DFT results

1. C7H7ClCuNO in P21/c: r2SCAN+rVV10 V/N 10.3 Å³/atom
2. HfNi5Ge in P4/mmm: r²SCAN V/N 12.8 Å³/atom
3. Zr3Ga in Pm-3m: r²SCAN V/N 20.5 Å³/atom
4. Li5Mn2CrO8 in C2/m: r2SCAN+U V/N 8.3 Å³/atom
5. YScB4 in P6/mmm: r²SCAN V/N 11.1 Å³/atom
6. La3AgAu2 in P4/mmm: r²SCAN V/N 27.1 Å³/atom
7. U2RuPt3Si4 in P-4m2: r²SCAN V/N 17.2 Å³/atom
8. Cs3Ru2Cl9 in P63/mmc: r2SCAN+rVV10 V/N 27.6 Å³/atom; vs experiment: volume = 28.31 Å³/atom (diffraction)